First-principles data

When WHfS₂Te₂ (space group P3̄m1) (in the unit cell of WMoS₂Te₂) is calculated with rev-vdW-DF2, the calculated electronic band gap is 0.00 eV. When CuTi₂Sb₃ (space group P4̄m2) (shear strain of +3.6% between the [100] and [001] directions) is calculated with r²SCAN, the calculated electronic band gap is 0.00 eV. When C₄H₄GaI₃N₂ (space group P1̄) (pressurized to 6 GPa) is calculated with SCAN0, the calculated electronic band gap is 3.77 eV. When Sr2PI (space group R-3m) (on the lattice of Sr2AsI) is calculated with RS-DDH, the calculated electronic band gap is 2.93 eV. When Ti6NbWFe4 (space group I4/mmm) is calculated with GGA-PBEsol, the calculated electronic band gap is 0.00 eV. When YbPt (space group Pm3̄m) is calculated with HSE (remark: doubtful), the calculated electronic band gap is 0.27 eV. We ran r2SCAN0 on SiGeC₂ (space group P3m1) (pressurized to 2 GPa) and found that its calculated electronic band gap is 3.58 eV. When Co7AgCuSn3 (space group Imm2) is calculated with HSE, the calculated electronic band gap is 0.00 eV. When PdPtSn₂S₆ (space group Cm) is calculated with r2SCAN-L, the calculated electronic band gap is 1.04 eV. When C₂₂H₁₈N₄O₆S₂ (space group P2₁/c) (+1.5% [100] uniaxial strain, lateral dimensions fixed) is calculated with HSE06+D3, the calculated electronic band gap is 2.08 eV. As measured, unstrained Li3PO4 (Pnma) has an optical gap of 8.37 eV (single crystal, 78 K, optical absorption edge at K = 100 cm-1). When gamma-Li₃PO₄ (+2% biaxial strain parallel to (010)) is calculated with r²SCAN, the calculated electronic band gap is 6.51 eV. In experiments on unstrained La3NbO7 (phase not stated), the band gap is 3.9 eV (powder). When La3NbO7 (space group Pnma) (+2.4% biaxial strain in the (100) plane) is calculated with r2SCAN+SOC, the calculated electronic band gap is 3.50 eV.